Compound  Symmetry  System  Method  Remark  Mean atomic volume [A^3/atom]  observed
Hf2V  #164  at 1 GPa  PET-OMAD-S (machine-learned potential)  -  18.7  -
YSc2N3  #164  -  r2SCAN  -  12.5  -
1T-SnSe2  P-3m1  -1.2% biaxial strain in the (0001) plane  revPBE+D3(BJ)  -  24.4  unstrained SnSe2 (P-3m1): volume = 25.74 Å³/atom (diffraction)
Te2MoO9  #123  -  PBEsol  -  13.7  -
Mg4Zn3O7  Cm  +3% uniaxial strain along [001]  SevenNet-l3i5 (machine-learned potential)  -  10.0  -
AgZnBiS4  #82  at 0.5 GPa  PBE  -  25.4  -
NiAuRuAl  Pmmm  at 9 GPa  MACE-MPA-0 (machine-learned potential)  doubtful: it relaxed to a cell whose proportions differ from the given one's by over 8%  13.3  -
HfWTi2O8  #25  -0.75% biaxial strain in the (001) plane  PET-MAD-S 1.6 (machine-learned potential)  doubtful: it relaxed to a cell whose proportions differ from the given one's by over 8%  17.0  -
TiRu  #187  -  PET-MAD-S 1.6 (machine-learned potential)  -  15.0  TiRu (Pm-3m): volume = 14.47 Å³/atom (diffraction)
TiSi3O8  #5  -  PBE  -  17.6  -
Ca2ScTe3F  #107  at 3 GPa  PBE  -  29.4  -
Pt2CuAl6  I4/mmm  -  EAM (force field)  -  16.9  -
MnBPO5  #152  -  PBE+U  -  10.2  -
Ge2BiSbTe5  #8  -  PET-OMat-S (machine-learned potential)  -  33.4  -
ZrSi2O6  #21  at 3 GPa  PBEsol  -  16.7  -
tetragonal lanthanum dicarbide  -  at 8 GPa  r2SCAN+D4  -  15.8  LaC2 (I4/mmm) at ambient pressure: volume = 16.95 Å³/atom (diffraction)
LuLaTe6  #38  +1.2% uniaxial strain along [100]  PBE+D3(BJ)  -  29.8  -
fcc rhodium  -  at 3 GPa  LDA  -  13.1  Rh (Fm-3m) at ambient pressure: volume = 13.75 Å³/atom (diffraction)
AgSn2  P6/mmm  -  r2SCAN  -  24.2  -
Ni3Fe  #59  -  EAM (force field)  -  10.5  Ni3Fe (Pm-3m): volume = 11.14 Å³/atom (diffraction)
HfTaNb5N7  #8  -  PBE  -  11.1  -
CoZn  #187  +0.75% biaxial strain in the (0001) plane  CHGNet 0.3.0 (machine-learned potential)  -  12.5  -
TiTaWVC2  #6  +2.25% uniaxial strain along [100]  PBE  -  12.8  -
cubic perovskite lead titanate  -  -  PBEsol  -  12.0  PbTiO3 (P4mm): volume = 12.62 Å³/atom (298 K, diffraction)